First-principles data

1. In2Al2As3Bi (Pm): TPSS E_f -0.19 eV/atom
2. nickel: GGA-PBE stiffness matrix element C12 156.5 GPa, stiffness matrix element C44 127.7 GPa, maximum spin magnetic moment on a single atom 0.665 Bohr magnetons, Hill-averaged Poisson ratio 0.294, isotropic aggregate VP 5.978 km s⁻¹, polycrystalline shear wave velocity 3.228 km s⁻¹; vs expt.: C12 147.3 GPa (fcc), C44 124.2 GPa (fcc), ordered moment 0.6 μB (for Ni, reduced to saturation at 0 K), Poisson's ratio 0.3 (annealed), longitudinal speed of sound 6040 m/s, or 6.04 km/s (298 K), transverse speed of sound 3 km/s (polycrystal, 295 K)
3. PdNiCoIrSi8 (R3m): GGA-PBE density 6.127 g/cm^3, average nearest-neighbor distance 2.373 Å, a 3.921 Å, c-axis length 39.15 Å, average distance from the Ir site to its 8 nearest neighbors 2.450 Å
4. Bi2RuFeO6 (R3), +2% biaxial strain in the (0001) plane: vdW-DF-cx near-Fermi-level density of states (DOS, window half-width ≈ 0.2 eV) 0.602 states/eV per atom, spin polarisation of the electronic states near the Fermi level 27.36 %, maximum spin magnetic moment on a single atom 3.566 Bohr magnetons
5. ReSTe (F-43m): GGA-PBEsol V/N 21.2 A^3/atom; vs expt.: volume 21.19 Å³/atom (diffraction)
6. KMoIn2F6 (Fm-3m): GGA-PBE V/N 19.3 A^3/atom
7. tetragonal stannous oxide, +3.6% equibiaxial strain in (001), other strain components zero: PBE+D3(BJ) (remark: without LO-TO splitting) maximum zone-center phonon frequency (no LO-TO splitting) 386 1/cm
8. TiSe2 (P-3m1), on the lattice of TiS2: optB88-vdW near-Fermi-level density of states (DOS, window half-width ≈ 0.2 eV) 0.314 states/eV per atom, average vF 4.582 10⁵ m/s
9. HfKCsF6 (P3m1): GW (G0W0 from PBEsol) calculated minimum direct band gap 10.70 eV
10. Co3NiSi8 (Pmmm): GGA-PBE a 3.792 Å, b 5.371 Å, c-axis length 7.596 Å, density 4.939 g/cm^3, average nearest-neighbor distance 2.312 Å, shortest Ni nearest-neighbour distance 2.333 Å
11. RbFeTe2 (C2/c), -1.5% biaxial strain in the (100) plane: r²SCAN net magnetic moment μ 0.00 Bohr magnetons per atom
12. AlBAs2 (R3m), +1.2% strain applied along the [1-100] axis: GGA-PBE avg. transverse strain εT -0.215 %